Computed values

Calculations on Bi<sub>2</sub>InTl (space group No. 123) with GGA-PBE yield a unit cell dimension a of 4.903 Å, a unit cell dimension c of 5.201 Å, a density ρ of 9.790 g/cm^3 and an average nearest-neighbor distance of 3.467 Å.
Calculations on TlAg2I3 (space group Cmcm) with SevenNet-0 (machine-learned potential) yield a formation energy per atom of -0.50 eV/atom.
With GGA-PBE, we obtain for a 2D sheet of ordered Cd<sub>0.5</sub>Hg<sub>0.5</sub>Br<sub>2</sub> an electron effective mass of 0.47 m₀.
With PBE+D3(BJ), we obtain for Ga4AlNAs4 (space group I-4m2) a computed bandgap of 0.23 eV.
Calculations on SiO<sub>2</sub> (space group No. 180) (+1.5% [1-100] uniaxial strain) with non-SCC DFTB (tight binding) yield an E<sub>strained</sub> − E<sub>unstrained</sub> of 1.133 meV per atom and a σ<sub>uniaxial</sub> (tensile > 0) of 1.891 GPa.
Calculations on TiHfPbSrO<sub>6</sub> (space group No. 82) (under biaxial strain of -2% in the (100) plane) with GGA-PBEsol (remark: doubtful) yield a harmonic average of the effective mass of holes over crystal directions of 1.229 m₀.
With GGA-PBEsol, we obtain for SnSi<sub>2</sub>C<sub>3</sub> (space group No. 119) (under biaxial strain of +2.4% in the (001) plane) a unit cell dimension a of 3.308 Å, a unit cell dimension c of 13.55 Å, a density ρ of 4.725 g/cm^3, an average nearest-neighbor distance of 1.968 Å, a shortest bond length from C to its first coordination sphere of 1.928 Å and a maximum distance from C to its first-shell neighbors of 2.147 Å.
With GLLB-SC, we obtain for Sc<sub>2</sub>Ge<sub>2</sub>S<sub>5</sub> (space group No. 164) a harmonic average of the effective mass of holes over crystal directions of 0.473 m₀.
Calculations on Hf<sub>4</sub>SSe<sub>6</sub>Te (space group No. 6) (under biaxial strain of +2.4% in the (001) plane) with PBE+D3(BJ) yield an E<sub>strained</sub> − E<sub>unstrained</sub> of 10.23 meV per atom and an average in-plane stress (tensile positive) of 2.681 GPa.
With PET-OMat-S (machine-learned potential), we obtain for Ag<sub>4</sub>Pt<sub>4</sub>CoFe<sub>3</sub> (space group No. 25) a formation energy per atom of 0.07 eV/atom.
With RPBE, we obtain for cassiterite (SnO<sub>2</sub>) a computed direct gap E<sub>g</sub>,dir of 0.661 eV. In experiments on SnO2 (P42/mnm), the band gap is 3.5 eV (n-type electrode).
Calculations on VTiO<sub>4</sub> (space group No. 7) (under biaxial strain of +2.25% in the (001) plane) with DFT-LDA yield a net spin moment of 0.17 μB/atom.
With PBE0@PBE, we obtain for KLiTa2O6 (space group C2) (+2% biaxial strain in the (010) plane) a computed direct gap E<sub>g</sub>,dir of 6.928 eV.
Calculations on AlB2N3 (space group P63/mmc) (at 3 GPa) with PBE+D3(BJ) yield a volume change of -8.175 %.
With r²SCAN, we obtain for LiHTa<sub>2</sub>O<sub>6</sub> (space group No. 146) (pressure: 10 GPa) an atomic volume of 9.2 Å³ per atom.
Calculations on TiSrO<sub>2</sub>Se (space group No. 25) with PBEsol+U yield an electron effective mass of 0.54 m₀.
Calculations on TaTiSi<sub>2</sub> (space group No. 71) with GGA-PBEsol yield a density of electronic states g(E) within roughly 0.2 eV on either side of the Fermi level of 0.479 states/eV per atom and a Fermi velocity averaged over the Fermi surface of 5.528 10⁵ m/s.
With DFT-LDA, we obtain for Cu2ScGaO4 (space group Imm2) (remark: doubtful) a harmonic average of the effective mass of holes over crystal directions of 3.401 m₀.
Calculations on HfSi<sub>5</sub>C<sub>6</sub> (space group No. 156) with SCAN yield an electron effective mass of 0.48 m₀.
With PET-OMat-S (machine-learned potential), we obtain for Fe<sub>2</sub>Co<sub>4</sub>GePb (space group No. 123) a bulk modulus of 145 GPa.
Calculations on Mn<sub>6</sub>Sr<sub>2</sub>As<sub>5</sub> (space group No. 139) with GGA-PBE yield a net spin moment of 0.00 μB/atom.
Calculations on GaAgS<sub>2</sub> (space group No. 38) with GGA-PBEsol yield an atomic volume of 21.6 Å³ per atom. In experiments on GaAgS2 (I-42d), the volume is 21.30 Å³/atom (diffraction).
Calculations on a 2D sheet of ReMoS<sub>4</sub> (ε<sub>biax</sub> = +1.6% in plane) with r²SCAN (remark: without LO-TO splitting) yield a highest Γ-point phonon frequency of 428 1/cm.
With GGA-PBEsol, we obtain for ZnCdCu<sub>2</sub>O<sub>4</sub> (space group No. 123) a formation energy per atom of -0.75 eV/atom.